First-principles data

formula  space group  theory  remark  result  experiment
Hg5SSe3Te  Imm2  rVV10  doubtful: it includes the strain energy of another functional's geometry  ΔHf -0.08 eV atom⁻¹  -
ErMg3  Fm-3m  SevenNet-0 (machine-learned potential)  -  ΔHf -0.05 eV atom⁻¹  -
HfSiO4  I41/amd  PET-MAD-S 1.6 (machine-learned potential)  -  lattice thermal conductivity (κxx + κyy + κzz)/3 at 300 K 21.00 W/(m·K); 300 K lattice thermal conductivity (LTC) transverse to the c axis 19.00 W/(m·K); lattice thermal conductivity in the c direction at 300 K 25.02 W/(m·K); κl,avg (300 K, no isotope scattering) 21.17 W/(m·K)  thermal conductivity 11 W/(m K) (polycrystal, 295 K), thermal conductivity 13.3 W/(m K) (polycrystal, 97.6% dense, 303 K, laser flash and hot disk)
Al2Ga2As3Sb  R3m  GGA-PBEsol  -  atomic volume 24.2 Å3/atom  -